Crystal	Symmetry	Case	Functional	Remark	Result	experiment
NaAgTe	Cmme, No. 67	-	DD-r2SCANH	-	theoretical energy band gap 2.90 eV	-
InGa<sub>4</sub>N<sub>2</sub>As<sub>3</sub>	R3m, No. 160	+1.2% uniaxial deformation along [11-20]	N12	-	theoretical energy band gap 0.00 eV	-
La<sub>2</sub>PbZrO<sub>6</sub>	R3, No. 146	-	DFT-r2SCAN	-	heat of formation -3.22 eV per atom	-
C<sub>4</sub>H<sub>5</sub>N<sub>3</sub>O<sub>2</sub>	P1, No. 1	P = 1.5 GPa	r2SCAN+D3(BJ)	without LO-TO splitting	highest optical phonon frequency at Γ 3249 cm⁻¹	-
Sr<sub>3</sub>Ru<sub>2</sub>O<sub>7</sub> (bilayer strontium ruthenate)	I4/mmm, No. 139	(110) in-plane biaxial strain of -2%	DFT-PBEsol	-	density of states N(E) averaged over approximately E<sub>F</sub> ± 0.4 eV 0.441 states/eV per atom; spin polarization P close to the Fermi level -20.00 %; max. atomic spin moment m<sub>s</sub> 1.057 Bohr magnetons; energy relative to the unstrained structure 8.037 meV per atom; average in-plane stress (tensile positive) -5.415 GPa	-
Ni<sub>6</sub>Ag<sub>2</sub>SnPb<sub>11</sub>	Pm, No. 6	-	DFT-HSE06	-	V/N 22.3 Å³ per atom	-
In<sub>3</sub>AlP<sub>2</sub>Bi<sub>2</sub>	P1, No. 1	-	DFT-PBEsol	-	mass per unit volume 5.991 g/cc; nearest-neighbor distance averaged over all atoms 2.580 Å; lattice parameter a 4.353 Å; unit-cell parameter b 8.356 Å; c lattice constant 13.66 Å; average distance from the Bi site to its 4 nearest neighbors 2.824 Å	-
Fe<sub>4</sub>Pd<sub>4</sub>Ni	I4/mmm, No. 139	-	DFT-PBEsol	-	V/N 12.9 Å³ per atom	-
Mn<sub>3</sub>Cd<sub>11</sub>	C2/m, No. 12	-	DFT-r2SCAN	doubtful: it includes the strain energy of another functional's geometry	heat of formation 0.09 eV per atom	-
AgAuCu<sub>3</sub>In	P3m1, No. 156	-	PET-OMat-S (machine-learned potential)	-	C44 20.66 GPa; Poisson's ratio from the Hill-averaged bulk and shear moduli 0.419; speed of sound (longitudinal, polycrystalline) 3.541 km s⁻¹; transverse sound velocity v<sub>t</sub> of the polycrystalline aggregate 1.322 km s⁻¹; Θ<sub>D</sub> (elastic) 179.5 K	-
Sn<sub>3</sub>S<sub>4</sub>Te<sub>2</sub>	P3m1, No. 156	-	r2SCAN+D3(BJ)	-	mass per unit volume 5.259 g/cc; nearest-neighbor distance averaged over all atoms 2.675 Å; lattice parameter a 3.797 Å; c lattice constant 18.70 Å; d<sub>avg</sub> (Sn site to first-shell neighbours) 2.615 Å	-
C26H16Te2	P2/c	-	r2SCAN+D4	-	hole effective mass (harmonic mean over directions) 2.266 m₀	-
hexagonal Fe<sub>3</sub>Sn	-	-	DFT-r2SCAN	-	V/N 14.2 Å³ per atom	volume 13.98 Å³/atom (diffraction)
RuFeCoGa	F-43m, No. 216	-	r2SCAN+rVV10	-	V/N 12.4 Å³ per atom	-
AlGaS<sub>2</sub>Te	Pmm2, No. 25	+3% [100]/[001] shear strain	DFT-PBEsol	-	energy relative to the unstrained structure 1.500 meV per atom; shearing stress 0.635 GPa	-
stannite-type Cu<sub>2</sub>CdSnTe<sub>4</sub>	-	+3% uniaxial deformation along [110], cell otherwise fixed	DFT-r2SCAN	-	nearest-neighbor distance averaged over all atoms 2.668 Å; minimum distance from Te to its nearest neighbors 2.603 Å; distance from tellurium to the furthest atom in its first coordination sphere 2.881 Å	-
Ag<sub>6</sub>Cu	C2/m, No. 12	+1.8% [100]/[010] shear strain	DFT-r2SCAN	-	nearest-neighbor distance averaged over all atoms 2.757 Å; minimum distance from Cu to its nearest neighbors 2.734 Å; distance from copper to the furthest atom in its first coordination sphere 2.937 Å	-
tetragonal bismuth titanate	-	P = 2.5 GPa	DFT-r2SCAN	-	V/N 12.4 Å³ per atom	Bi4Ti3O12 (Fmmm) at ambient pressure: volume 12.97 Å³/atom (diffraction)
VNiAs	Pnma, No. 62	-	DFT (LDA)	-	density of states N(E) averaged over approximately E<sub>F</sub> ± 0.4 eV 0.906 states/eV per atom	-
Nb<sub>6</sub>V<sub>5</sub>Ni	Immm, No. 71	-	DFT-r2SCAN	-	density of states N(E) averaged over approximately E<sub>F</sub> ± 0.4 eV 1.207 states/eV per atom; Voigt–Reuss–Hill shear modulus 30.99 GPa; VRH Young's modulus 87.98 GPa; Poisson's ratio from the Hill-averaged bulk and shear moduli 0.420; speed of sound (longitudinal, polycrystalline) 5.358 km s⁻¹; transverse sound velocity v<sub>t</sub> of the polycrystalline aggregate 1.993 km s⁻¹	-
Sc<sub>2</sub>CoSiGe	C2/m, No. 12	-	PBEsol+DMFT	-	long-time d-shell moment in the paramagnet (maximum over sites) 0.133 Bohr magnetons; max. instantaneous d moment 1.386 Bohr magnetons; quasiparticle mass renormalisation 1.121	-
Ca<sub>3</sub>YNP<sub>2</sub>	Immm, No. 71	+0.75% uniaxial deformation along [001]	DFT-r2SCAN	-	effective mass of electrons 0.29 m₀	-
MgBi<sub>2</sub>O<sub>6</sub>	P-31m, No. 162	-	rSCAN	-	V/N 12.8 Å³ per atom	-
Ba2ScBiSn2O9	Cmmm	-	DFT-r2SCAN	-	heat of formation -2.44 eV per atom	-
lead hafnium niobium oxide Pb2HfNbO6	I4mm	-	DFT-PBEsol	-	V/N 13.7 Å³ per atom	-
1T-titanium disulfide	-	-1% uniaxial deformation along [0001]	r2SCAN+D3(BJ)	-	V/N 18.8 Å³ per atom	unstrained TiS2 (P-3m1): volume 19.14 Å³/atom (diffraction)
Ga<sub>5</sub>AlP<sub>4</sub>As<sub>2</sub>	Cm, No. 8	-	DFT-PBEsol	-	theoretical energy band gap 1.27 eV	-
HfTiLiCuSn<sub>4</sub>	Pmm2, No. 25	-	PET-OMat-S (machine-learned potential)	-	V/N 19.8 Å³ per atom	-
L12 VCo<sub>3</sub>	-	(111) in-plane biaxial strain of +1%	DFT-HSE06	-	theoretical energy band gap 0.00 eV	-
AuPd<sub>3</sub>	Cmmm, No. 65	P = 3 GPa	DFT-r2SCAN	-	V/N 15.3 Å³ per atom	-
beta-manganese monoboride	-	+0.75% uniaxial deformation along [010]	optPBE-vdW	-	density of states N(E) averaged over approximately E<sub>F</sub> ± 0.2 eV 0.605 states/eV per atom; spin polarization P close to the Fermi level 30.16 %; max. atomic spin moment m<sub>s</sub> 1.817 Bohr magnetons	-
Li<sub>2</sub>ReCl<sub>6</sub>	P-31m, No. 162	cell parameters taken from Li<sub>2</sub>ReBr<sub>6</sub>	rVV10	-	C44 1.35 GPa; max. atomic spin moment m<sub>s</sub> 2.043 Bohr magnetons; Poisson's ratio from the Hill-averaged bulk and shear moduli 0.124	-